formula, symmetry, system, theory, remark, calculated smallest direct gap [eV], experiment
zinc blende boron phosphide, -, -, AM05, -, 3.333, "BP (F-43m): smallest direct gap 4.25 eV (film, photo- and electroreflectance)"
O6Pb2SnZr, R3m, at a pressure of 2.5 GPa, HSE06@PBE, -, 4.091, -
CdCO3, R-3c, on the lattice of MgCO3, PBE0@PBE, -, 7.093, -
AlBN2, P-6m2, -, PBEsol+D3(BJ), -, 2.230, -
ordered NaTa0.5Nb0.5O3, P4/mmm, -, B3LYP, -, 3.613, -
CCa4I4, I4/mmm, at a pressure of 1.5 GPa, DFT (PBE), doubtful: the gap is so narrow that the bands may be crossed or inverted, 0.141, -
ordered Sc0.75In0.25N, P-43m, biaxially strained by +1% in the (111) plane, rev-vdW-DF2, -, 2.082, -
O4PbSn3, -, 2D sheet, SCAN, -, 3.018, -